Calculated properties

Formula, Symmetry, System, Functional, Remark, Result, measured
NbSeI, F-43m, -, r2SCAN+SOC, -, "near-Fermi-level density of states (DOS, window half-width ≈ 0.4 eV) 0.663 states/eV per atom", -
MgMnP, P4/nmm, "Sn_Mg defect, site fraction 1/8", DFT (LDA), doubtful: it includes the strain energy of another functional's geometry, substitution energy E_sub 2.76 eV, -
MgHfAs2, R3m, "(11-20) surface plane, 9.5 Å thin film", DFT-PBEsol, -, surface energy γ 1.10 J/m², -
Ti2MoPd, P4/mmm, "Cr_Mo defect, site fraction 1/8", DFT-PBEsol, -, substitution energy E_sub 0.37 eV, -
Ba2SrCl6, P-62m, "S_Cl defect (12-fold site), doped with 2.78% sulfur", DFT-PBEsol, -, total magnetization of the cell 1 Bohr magnetons; max. atomic spin moment m_s 0.708 Bohr magnetons, -
Co3PtPd, R3m, "Pd_Pt⁰ defect, 35 atoms/cell", DFT-r2SCAN, -, "near-Fermi-level density of states (DOS, window half-width ≈ 0.4 eV) 0.907 states/eV per atom; spin polarization ratio near the Fermi energy -67.65 %; total magnetization of the cell 44.55 Bohr magnetons; max. atomic spin moment m_s 2.130 Bohr magnetons", -
Fe2Pt3Al, Cmmm, -, DFT-PBEsol, -, lattice parameter a 3.882 Å; b lattice parameter 11.67 Å; c lattice constant 7.245 Å; mass density 14.66 g/cm^3; average nearest-neighbour interatomic distance 2.628 Å; shortest interatomic distance 2.619 Å, -
FeB, Cmcm, -, HISS, -, "near-Fermi-level density of states (DOS, window half-width ≈ 0.4 eV) 0.153 states/eV per atom; spin polarization ratio near the Fermi energy -23.25 %; max. atomic spin moment m_s 3.119 Bohr magnetons", "FeB (Pnma): ordered moment 1.1 μB (for Fe, 4 K, magnetisation)"